DFT results

Calculations on Rb2S3 (Cmc21) (temperature: 300) with Boltzmann equation in PET-MAD, on a structure that the potential relaxed and DFT didn't yield an isotropic average of the lattice thermal conductivity κl at 300 K from MLP-based BTE calculations of 0.73 W/(m K), a lattice contribution to the thermal conductivity at 300 K, maximum over all directions (Boltzmann transport, machine-learnt potential) of 0.82 W/(m K), a lattice thermal conductivity along the least conductive direction at 300 K (BTE, machine-learned potential) of 0.66 W/(m K), a ratio of largest to smallest principal lattice thermal conductivity at 300 K from the phonon Boltzmann equation with a machine-learnt potential of 1.24, an average isotopically pure lattice thermal conductivity at 300 K (BTE, machine-learning potential) of 0.73 W/(m K) and a phonon ⟨Γ/ω⟩ at 300 K (MLIP, BTE) of 6.3 %.
With Boltzmann equation in PET-MAD, on a structure that the potential relaxed and DFT didn't, we obtain for HgIn2S4 (Fd-3m) (temperature: 300) an isotropic average of the lattice thermal conductivity κl at 300 K from MLP-based BTE calculations of 1.19 W/(m K), a lattice contribution to the thermal conductivity at 300 K, maximum over all directions (Boltzmann transport, machine-learnt potential) of 1.19 W/(m K), a lattice thermal conductivity along the least conductive direction at 300 K (BTE, machine-learned potential) of 1.19 W/(m K), a ratio of largest to smallest principal lattice thermal conductivity at 300 K from the phonon Boltzmann equation with a machine-learnt potential of 1.00, an average isotopically pure lattice thermal conductivity at 300 K (BTE, machine-learning potential) of 1.20 W/(m K) and a phonon ⟨Γ/ω⟩ at 300 K (MLIP, BTE) of 4.2 %.
Calculations on xenotime-type lanthanum(III) phosphate (temperature: 300) with Boltzmann equation in PET-OMat, on a structure that the potential relaxed and DFT didn't yield an isotropic average of the lattice thermal conductivity κl at 300 K from MLP-based BTE calculations of 8.32 W/(m K), a lattice contribution to the thermal conductivity at 300 K, maximum over all directions (Boltzmann transport, machine-learnt potential) of 12.32 W/(m K), a lattice thermal conductivity along the least conductive direction at 300 K (BTE, machine-learned potential) of 6.32 W/(m K), a ratio of largest to smallest principal lattice thermal conductivity at 300 K from the phonon Boltzmann equation with a machine-learnt potential of 1.95, an average isotopically pure lattice thermal conductivity at 300 K (BTE, machine-learning potential) of 8.35 W/(m K) and a phonon ⟨Γ/ω⟩ at 300 K (MLIP, BTE) of 1.2 %. When LaPO4 (P21/c) is measured, the thermal conductivity is 3.61 W/(m K) (polycrystal, 298 K, from thermal diffusivity).
With Boltzmann equation in PET-MAD (on a structure that the potential relaxed and DFT didn't), we obtain for GeSiO4 (Cmcm, #63) (temperature: 300) an isotropic average of the lattice thermal conductivity κl at 300 K from MLP-based BTE calculations of 15.60 W/(m K), a lattice contribution to the thermal conductivity at 300 K, maximum over all directions (Boltzmann transport, machine-learnt potential) of 17.60 W/(m K), a lattice thermal conductivity along the least conductive direction at 300 K (BTE, machine-learned potential) of 12 W/(m K), a ratio of largest to smallest principal lattice thermal conductivity at 300 K from the phonon Boltzmann equation with a machine-learnt potential of 1.47, an average isotopically pure lattice thermal conductivity at 300 K (BTE, machine-learning potential) of 16.10 W/(m K) and a phonon ⟨Γ/ω⟩ at 300 K (MLIP, BTE) of 1.7 %.